Calculated properties

Within our DFT code (PBEsol), TiN: the TiN(001) surface with 1 O, 1 Si, 2 Ti and 2 H added, and 1 N removed, structure 1ecb59 is found to have an energy from the start of -1.67 eV.

PdBi2 [I4/mmm] (compare: structure) was studied in PBEsol against the same structure, where its energy in PBEsol above the lower structure in its try's report equals 42 meV per atom.

The (20-1) surface of Cu2Al2SeS3 [C2] was studied in r2SCAN+rVV10, where its semilocal electron affinity equals 3.51 eV and its semilocal ionisation energy equals 5.52 eV.

monoclinic Ca2SiO4 [P21/c] was studied in DFT (r2SCAN), where its energy of formation equals -3.3 eV per atom. In the lab, Ca2SiO4 (larnite, P21/c) shows a formation enthalpy of -2319.6 kJ/mol, or -3.4344 eV/atom (298 K).

cubic calcium platinum nitride Ca3PtN [Pm-3m] was studied in r2SCAN+rVV10, where its energy of formation equals -0.9 eV per atom.

A (001)-oriented surface of tetragonal Zr-Pt-Al compound ZrPt5Al2 [P4/mmm] was studied in DFT (r2SCAN), where its surface energy equals 1.6 J/m².

trigonal HgAs2O6 [P-31m] was studied in r2SCAN+rVV10, where its energy of formation equals -1.2 eV per atom.

Ir/Re/Ru(0001) under +1.5% strain at 150 °C and 100 Pa was studied in RPBE, where its lowest exchange energy with the second layer equals 0.39 eV and its barrier of O + H equals 0.94 eV.

H|Si5|Br at +0.5% strain with 20×10¹² electrons per cm² was studied in VASP (PBE, rigid bands), where its Stark shift of the gap equals -125 meV and its capacitance-equivalent thickness equals 1.80 nm.

Within r2SCAN+rVV10, orthorhombic lead tantalum oxide PbTa2O6 [Amm2] is found to have a net moment of 0.0 μB per atom.

Within PET-OMat corrected by r2SCAN+rVV10, by classical dynamics, Na3Tb5Cl18 [P-6] (element: Na, temperature: 600, vacancies: 2) (remark: an upper limit) is found to have a log10 of Na's tracer diffusion coefficient (or its upper limit) at 600 K with 2% of its sites empty, in dynamics under a potential corrected by DFT of -4.88 cm²/s and a log ionic conductivity of Na (or its upper limit) at 600 K with 2% of its sites empty of -0.12 log₁₀ of S/cm.

Within r2SCAN+rVV10, trigonal cesium lithium rhodium iodide Cs2LiRhI6 [P-3m1] is found to have an energy of formation of -1.1 eV per atom.

Within r2SCAN+rVV10, orthorhombic barium indium telluride BaIn2Te4 [Cccm] is found to have a theoretical band gap of 1.2 eV.

Within DFT (r2SCAN), a (010)-oriented surface of orthorhombic La-Pt compound LaPt [Cmcm] (remark: on (010), nearest to La and Pt) is found to have an energy of CH4's fragments side by side in r2SCAN of -0.02 eV.

cubic sodium thallium iodide Na3TlI4 [Pm-3m] was studied in r2SCAN+rVV10, where its volume equals 36 Å³ per atom.

monoclinic Ta-Ru-Cu-Sn compound Ta3Ru2CuSn3 [Cc] was studied in DFT (r2SCAN), where its bulk modulus equals 164 GPa.

orthorhombic Be2P2O7 [Pmn21] was studied in DD-r2SCANH, where its excess of the least direct gap over the band gap by DD-r2SCANH equals 0.16 eV.

the Rh3Ag/Rh(111) surface (T = 200 °C) was studied in our DFT code (PBE), where its d-band centre equals -1.82 eV, its lowest exchange energy with the second layer equals 0.82 eV, its C-O stretch of atop CO equals 2016 cm⁻¹, its desorption temperature equals 573 K and its CO coverage equals 0.50 ML.

Within DFT (r2SCAN), tetragonal hafnium copper antimonide Hf2CuSb3 [P-4m2] is found to have a volume of 22 Å³ per atom. In experiments on Hf2CuSb3 (P-4m2), the volume is 22.03 Å³/atom (diffraction).

Within DFT (r2SCAN), rhombohedral ordered Hg0.5Zn0.5O [R-3m] is found to have an electronic permittivity by r2SCAN of 6.24.

Ta5Ga3 [P63/mcm] was studied in DFT (r2SCAN), where its theoretical band gap equals 0.0 eV.

hexagonal Ca-La-Cu compound CaLaCu4 [P6/mmm] was studied in DFT (r2SCAN), where its density equals 5.97 g/cm³, its energy above competing phases equals 27 meV/atom, its cohesive energy equals 3.72 eV/atom and its states at Fermi level equals 0.60 per eV per atom.

cubic Y-Au-Sn compound YAu2Sn [Fm-3m] (treated as non-magnetic) was studied in DFT (r2SCAN), where its energy of formation equals -0.7 eV per atom.

Within DFT (PBE), the (130) surface of AcPt [Cmcm] is found to have a surface energy of 0.9 J/m².

Within vdW-DF-cx, calcite-type InBO3 is found to have an energy of formation of -2.1 eV per atom.

Within DFT (r2SCAN), cubic Co-Ta-In compound Co2TaIn [Fm-3m] is found to have an energy of formation of -0.1 eV per atom.

hexagonal Y-Cu-Ag-In compound Y3CuAg2In3 [P-62m] was studied in DFT (r2SCAN), where its volume equals 22 Å³ per atom.

Ba2TeSe [R-3m] was studied in r2SCAN+rVV10, where its energy of formation equals -2.2 eV per atom.

Ta3BeB5 [R32] was studied in DFT (r2SCAN), where its volume equals 9 Å³ per atom.

Within DFT (r2SCAN), trigonal nickel zirconium sulfide NiZrS2 [P3m1] is found to have a volume of 17 Å³ per atom.

Within DFT (r2SCAN), hexagonal LiBC [P63/mmc] is found to have an energy of formation of -0.4 eV per atom.

Within PBE with harmonic solubility and trapping, H in Rh containing 10 ppm Cu at 145 °C and +0.7 GPa (remark: positive pressure is hydrostatic tension) is found to have a log10 of the apparent Sieverts' constant in mol/(m³ Pa^½) of -2.87.